Calculated properties

| Compound | Space group | System | lab value | Method | Remark | Result |
|---|---|---|---|---|---|---|
| AgLaO₂ | R3̄m, No. 166 | - | - | HSE | - | computed direct band gap 4.28 eV |
| 1T-GeS2 | P-3m1 | - | GeS2 (I-42d): volume 22.88 Å³/atom (diffraction) | r²SCAN+D4 | - | atomic volume 19.9 Å3/atom |
| MgZr2TiN4 | P42/mmc | interstitial H | - | r²SCAN | - | single-atom hydrogen binding energy in the host -1.53 eV; relaxation volume of one H interstitial 4.5 Å³; ΔM_tot of the cell on adding one H atom 0.00 μB |
| FeBiO₄ | Pnc2, No. 30 | - | - | r²SCAN+U | - | max. atomic moment 3.97 μB; spontaneous magnetization 0.00 T; FM stabilisation energy against the most favourable competing order -76 meV per magnetic atom |
| GaIrO4 | Cmmm | neutral O vacancy | - | r²SCAN | - | net moment change per monovacancy (ΔM_vac) 0.41 μB |
| Ni6Pd5Ge6 | Amm2 | - | - | r²SCAN | - | formation energy per atom -0.34 eV per atom |
| Be₃HgTe₄ | P4̄3m, No. 215 | - | - | r²SCANh | - | net magnetization 0.00 Bohr magnetons per atom |
| Ta₄Ir₄LaSr₃Ba₄O₂₄ | P4̄3m, No. 215 | - | - | r²SCAN | - | formation energy per atom -2.65 eV per atom |
| IrSn₂O₆ | Cmmm, No. 65 | - | - | r²SCAN | the magnetic order is undecided | max. atomic moment 0.35 μB; spontaneous magnetization 0.03 T; abs(P(EF)) 28 %; FM stabilisation energy against the most favourable competing order 0.0 meV per magnetic atom |
| HfZn₂O₄ | R3̄, No. 148 | - | - | HSE | - | formation energy per atom -2.31 eV per atom |
| SrBiO3 | P21/c | - | - | an optimally tuned hybrid with spin-orbit coupling | - | computed band gap Eg 1.25 eV |
| Al₂₆Pt₉Li₁₂Si | P3̄m1, No. 164 | - | - | BEEF-vdW | - | density 6.14 g/cm^3; energy relative to competing phases 36 meV/atom; N(EF) 0.16 per eV per atom |